Calculated properties

CrTe4TiV (Cm), temperature: 300 by HSE (remark: without scattering by spins, k-mesh untested) => κL along the highest-κL direction (BTE, HSE06, 300 K) 2.18 W/(m K), average isotopically pure lattice thermal conductivity at room temperature (BTE, HSE06) 1.78 W/(m K), a-axis lattice thermal conductivity at room temperature (BTE, HSE06) 1.46 W/(m K), b-axis lattice thermal conductivity at room temperature (HSE06, phonon BTE) 2.18 W/(m K), HSE06 lattice thermal conductivity κ_lat in the c direction at room temperature from the phonon Boltzmann equation 1.41 W/(m K)
CuIn3P2Te2 (P-4m2) by r2SCANh => calculated smallest valence-to-conduction band separation at the same k-point 0.82 eV, mass per unit volume 5.42 g/cc, formation energy with respect to competing phases 13 meV atom⁻¹
Co4Fe3Si (R-3m) by r²SCAN => ΔHf -0.31 eV atom⁻¹
O8SnZr3 (I-42m) by r2SCAN+rVV10 => net magnetic moment μ 0.00 μB/atom
ordered Hg0.5Cd0.5Te0.5S0.5 (R3m) by HSE06+D3 => volume 28.9 Å³/atom
O6SnTi2 (P-31m) by DD-RSH-CAM with spin-orbit coupling => calculated DD-RSH-CAM Eg(min. direct) − Eg(fundamental) 0.47 eV
Ca3Si2Zn (Pnma) by r2SCAN, from the optical spectrum => intraband plasma energy ħω_p 1.65 eV
zinc cobaltite (ZnCo2O4) (Fd-3m), (211) slab, ISPIN = 1 by r2SCAN+U (remark: may be polar) => surface formation energy 2.48 J m⁻²
Ho2I2Sn (R-3m) by DD-RSH-CAM (remark: 4f levels left out) => calculated VBM–CBM gap 0.22 eV
AlCdSbTe (R3m) by r2SCAN+rVV10 => BTE-calculated LTC along the a axis at room temperature using r2SCAN 9.03 W/(m K), b-axis κl at room temperature obtained by solving the BTE with the r²SCAN functional 9.03 W/(m K), c-axis lattice thermal conductivity at room temperature from the Boltzmann transport equation with r2SCAN 6.47 W/(m K), phonon mean-free-path at a normalised accumulated thermal conductivity of 0.5 at room temperature (Peierls–Boltzmann equation, r²SCAN) 53.0 nm, average lattice thermal conductivity κL at room temperature without isotope scattering (Boltzmann transport equation, r2SCAN) 8.33 W/(m K), r2SCAN BTE 4ph share of heat-carrying phonon scattering at room temperature 22.0 %
spinel CoFe2O4 (Fd-3m), temperature: 300 by r2SCAN+U => relative weight of four-phonon processes in the scattering of heat-conducting phonons at room temperature (r2SCAN+U Boltzmann transport) 4.7 %, MFP above which phonons contribute half of κL at room temperature from the Boltzmann transport equation with r²SCAN+U 165.8 nm
Ba2MnO5Ti (Ima2) by r2SCAN+U => volume 14.7 Å³/atom
Sr2PbO4 (Pbam), (011) surface by r²SCAN => surface formation energy 0.97 J m⁻²
La4MgSi3O13 (P63) by r²SCAN => net magnetic moment μ 0.00 μB/atom
D03 triiron aluminide by r²SCAN => ΔHf -0.14 eV atom⁻¹ [measured: formation enthalpy = -78 kJ/mol (assessed experimental data)]
CsCl-type InLa (Pm-3m) by isotropic Eliashberg theory in r2SCAN => superconducting critical temperature Tc from the isotropic Eliashberg equations 0.0 K
As2GaNi7(118) surface (I4/mmm) by PET-MAD, on structures that it relaxed and DFT didn't (remark: on (118), with the saddle 0.37 eV below the gas) => dissociative adsorption barrier of gas-phase H2 (MLIP, on MLIP-relaxed structures) 0.00 eV
CsCl-type nickel monoaluminide by r²SCAN => fraction of the positive contribution to thermal expansion canceled by modes with negative Grüneisen parameters at room temperature (r2SCAN) 0.00 %, r2SCAN full-QHA average linear CTE at room temperature 12.0 ppm/K, mean linear CTE mismatch with 21 × 10⁻⁶/K at room temperature (r2SCAN) 9.6 ppm/K [measured: linear thermal expansion coefficient = 14.8 10⁻⁶/K (mean up to 800 C)]
AgCuGeSe3 (Cc) by HSE => volume 23.8 Å³/atom
B2InO6Tm (R-3) by HSE (remark: 4f moments left out) => net magnetic moment μ 0.00 μB/atom
H10Mg3Sr2 (C2/m) by r2SCAN with independent particles and HSE06's gap, at 589 nm => birefringence at 589 nm (if below the direct band gap) 0.018, real part of the refractive index at 589 nm (provided the direct gap exceeds the photon energy) 2.01
AlGaSe3 (Cc) by r²SCAN => BTE-calculated LTC along the a axis at room temperature using r2SCAN 6.31 W/(m K), b-axis κl at room temperature obtained by solving the BTE with the r²SCAN functional 5.15 W/(m K), c-axis lattice thermal conductivity at room temperature from the Boltzmann transport equation with r2SCAN 7.14 W/(m K), phonon mean-free-path at a normalised accumulated thermal conductivity of 0.5 at room temperature (Peierls–Boltzmann equation, r²SCAN) 95.3 nm, average lattice thermal conductivity κL at room temperature without isotope scattering (Boltzmann transport equation, r2SCAN) 6.25 W/(m K), r2SCAN BTE 4ph share of heat-carrying phonon scattering at room temperature 8.8 %
beta-lithium orthotantalate by HSE06, of the electrons alone, at long wavelengths => n_max − n_min 0.094, refractive index n 1.855
O6PaV3 (R3) by r2SCAN+U => mass per unit volume 6.80 g/cc, formation energy with respect to competing phases 39 meV atom⁻¹
N3ZnZr4 (P63/mmc) by r²SCAN => volume 14.1 Å³/atom
Hg3GeO4 (P1), gap: HSE06, wavelength: 589, thickness: 500 by r2SCAN with independent particles and HSE06's gap, at long wavelengths => static refractive index in the independent-particle approximation 2.11, Δn(ω→0) in the IPA 0.412
T2-Al2C2Mg by r2SCAN+rVV10 => BTE-calculated LTC along the a axis at room temperature using r2SCAN 22.70 W/(m K), b-axis κl at room temperature obtained by solving the BTE with the r²SCAN functional 22.70 W/(m K), c-axis lattice thermal conductivity at room temperature from the Boltzmann transport equation with r2SCAN 15.09 W/(m K), phonon mean-free-path at a normalised accumulated thermal conductivity of 0.5 at room temperature (Peierls–Boltzmann equation, r²SCAN) 31.9 nm, average lattice thermal conductivity κL at room temperature without isotope scattering (Boltzmann transport equation, r2SCAN) 20.70 W/(m K), r2SCAN BTE 4ph share of heat-carrying phonon scattering at room temperature 7.1 %
germanium monosulfide (GeS) (Cmcm), (010) slab by r2SCAN+rVV10 => surface formation energy 0.13 J m⁻²
BSb3Ti5 (P63/mcm) by r²SCAN => net magnetic moment μ 0.00 μB/atom
AcHg6 (P4/mmm) by r²SCAN => net magnetic moment μ 0.00 μB/atom
orthorhombic calcium zirconium oxide (Pnma) by r2SCANh => total (electronic + ionic) dielectric constant 35.5 [measured: static permittivity = 30 (orthorhombic perovskite)]
SiTi2 (I4/mcm), wavelength: 633, thickness: 10 by GGA-PBEsol => mean absorption cross section per unit volume of a small sphere in water at wavelengths from 400 to 700 nm 14.8 μm² per μm³, mean absorption cross section per unit volume of a small sphere in water at wavelengths from 700 to 1350 nm 4.7 μm² per μm³, average interband ε2 from 800 to 2500 nm 37.2